Computed values

With DFT (LDA), we obtain for MoSTe (R3m) (+1.5% biaxial strain in the (0001) plane) a strain energy E_s of 6.204 meV per atom and a mean in-plane stress (negative in compression) of 3.180 GPa.
Calculations on the lanthanum molybdenum phosphide LaMoP3 (Ama2) with DFT-PBE (remark: doubtful: it relaxed to a cell whose proportions differ from the given one's by over 8%) yield a V/N of 26 Å3/atom.
Calculations on Cd4Zn2SeTe5 (Pmm2) (biaxial ε_∥ = +1.6%, (010) plane) with DFT (r2SCAN) yield a m_e* of 0.09 mₑ.
With LAK, we obtain for ordered Sc2IrIn0.5Al0.5 (Pmmm) (remark: doubtful: it includes the strain energy of another functional's geometry) a heat of formation of -0.8 eV atom⁻¹.
Calculations on Sn2TiS3Se3 (P3m1) with PET-OMat-S+D3(BJ) (machine-learned potential) yield a bulk modulus B_0 of 40 GPa.
With DFT-PBEsol, we obtain for ZrAg5Sn2 intermetallic (Pmm2) (biaxial ε_∥ = -2%, (100) plane) a density of states within about 0.2 eV of the Fermi energy of 0.445 states/eV per atom, a strain energy E_s of 7.837 meV per atom and a mean in-plane stress (negative in compression) of -3.409 GPa.
Calculations on KBSi2O6 (P212121) with HSE06@PBE yield a calculated minimum direct band gap of 7.425 eV.
Calculations on SnZrSi2O8 (Amm2) (at 1.5 GPa) with DFT-PBE yield a calculated minimum direct band gap of 2.710 eV.
With DFT-PBE, we obtain for the copper scandium aluminum oxide Cu2ScAlO4 (C2/m) (uniaxially strained by +1% along [010]) a m_e* of 0.63 mₑ.
With SevenNet-l3i5 (machine-learned potential), we obtain for the tungsten zirconium silicide W3ZrSi5 (Cm) a heat of formation of -0.3 eV atom⁻¹.
Calculations on ordered Sn0.25Ge0.25Si0.5O2 (Pm) (uniaxially strained by +1.6% along [001]) with DFT (r2SCAN) yield a unit cell dimension a of 4.322 angstrom, a b of 2.854 angstrom, a unit-cell edge length c of 9.004 angstrom, a ρ of 5.614 g/cm^3, an average nearest-neighbor distance ⟨d_NN⟩ of 1.835 angstrom and a distance from tin to the closest atom in its first coordination shell of 1.988 angstrom.
Calculations on the sodium lithium sulfide Na5LiS6 (Amm2) (ε_biax = +2.4% in the (010) plane, all other strains zero) with DFT-PBEsol yield an average nearest-neighbor distance ⟨d_NN⟩ of 2.503 angstrom, a distance from sulfur to the closest atom in its first coordination shell of 2.131 angstrom and a longest S–X distance (X = first-shell neighbor) of 2.166 angstrom.
With DFT (LDA), we obtain for Heusler MnPd2Sb (Fm-3m) a density of states within about 0.2 eV of the Fermi energy of 0.456 states/eV per atom, a mean carrier speed at the Fermi energy of 5.235 10⁵ m/s, a spin polarization near the Fermi level of -19.21 % and a largest single-site spin moment (m_max) of 3.864 μ_B. Experimentally, it has an ordered moment of 4.4 μB (for Mn, magnetic and neutron diffraction study).
Calculations on ordered Ge1.5Si1.5N4 (R3) (ε_biax = +2.25% in the (0001) plane, all other strains zero) with DFT-PBE yield a calculated energy gap of 2.2 eV.
Calculations on cubic TiBaO3 (uniaxial [110] strain of +1%, laterally clamped) with DFT-PBEsol yield an average nearest-neighbor distance ⟨d_NN⟩ of 2.158 angstrom, a distance from oxygen to the closest atom in its first coordination shell of 1.989 angstrom and a longest O–X distance (X = first-shell neighbor) of 1.999 angstrom.
Calculations on γ-GaSe (R3m) (ε_biax = +2% in the (0001) plane, all other strains zero) with PET-OMAD-S+D3(BJ) (machine-learned potential) yield a strain energy E_s of 6.806 meV per atom and a mean in-plane stress (negative in compression) of 2.283 GPa.
With DFT (r2SCAN), we obtain for the platinum manganese antimonide PtMnSb (F-43m) a density of states within about 0.2 eV of the Fermi energy of 0.301 states/eV per atom, a mean carrier speed at the Fermi energy of 8.152 10⁵ m/s, a spin polarization near the Fermi level of 42.19 % and a largest single-site spin moment (m_max) of 4.120 μ_B. In experiments on it, the ordered moment is 4.02 μB (for Mn, the spin part alone, by x-ray magnetic circular dichroism).
With DFT-PBE, we obtain for the barium strontium indium oxide BaSrIn2O5 (Cc) (uniaxially strained by +0.5% along [100]) a calculated energy gap of 1.0 eV.
With LAK, we obtain for the tungsten vanadium silicide W3VSi8 (C2/m) a density of states within about 0.4 eV of the Fermi energy of 0.226 states/eV per atom.
With DFT-PBEsol, we obtain for a 2D sheet of vanadium tin platinum sulfide VSn2PtS8 a density of states within about 0.2 eV of the Fermi energy of 0.256 states/eV per atom, a spin polarization near the Fermi level of 99.58 % and a largest single-site spin moment (m_max) of 1.165 μ_B.
Calculations on the lutetium scandium nitride LuSc2N3 (Immm) (uniaxially strained by +2.4% along [001]) with DFT-PBE yield a longest N–X distance (X = first-shell neighbor) of 2.365 angstrom and a mean transverse strain ε_trans of -0.417 %.
Calculations on orthorhombic NbKO3 (initial symmetry Pm) with revPBE yield a V/N of 14 Å3/atom. As measured, NbKO3 (Amm2) has a volume of 12.94 Å³/atom (diffraction).
With DFT (LDA), we obtain for GeBi2Se4 (R-3m) a lowest zone-center optical phonon frequency (negative if imaginary) of 32.55 cm^-1.
Calculations on the scandium antimonide ScSb (Fm-3m) (keeping the ScBi lattice) with DFT-PBE yield an average nearest-neighbor distance ⟨d_NN⟩ of 3.016 angstrom and an avg. NN distance at the Sb site (6 neighbors) of 3.016 angstrom.